Calculated properties

tetragonal ZrTl [P4/mmm] by phonons alone in PBEsol, at 300 K -> electron mean free path λ (300 K) 8.9 nm
triclinic zinc molybdate by G₀W₀@r2SCAN -> lowest direct QP gap from one-shot GW starting from r2SCAN 5.99 eV, ΔE_g (direct minus fundamental, G0W0 from r²SCAN) 0.06 eV [measured: optical gap 3.96 eV (roughly, as the cut-off of a 2 mm thickness, at an unstated temperature, by optical transmission, on a single crystal)]
orthorhombic WTc3AlB4 [Pmm2] by a learned potential, which relaxed it where DFT didn't -> volume from machine-learning force field relaxation without DFT refinement 10.24 A^3/atom, formation energy from geometry optimization with a machine learning interatomic potential alone -0.383 eV/atom, ΔE_hull from MLFF-only structural relaxation 40 meV per atom
cubic TcSeS [F-43m] by r²SCAN -> ion-clamped dielectric constant 17.23, lowest optical phonon frequency ω_opt(Γ) 114 cm⁻¹, maximum zone-center phonon frequency with LO-TO splitting 473 cm⁻¹, Pekar factor 1/ε_∞ − 1/ε_0 0.0014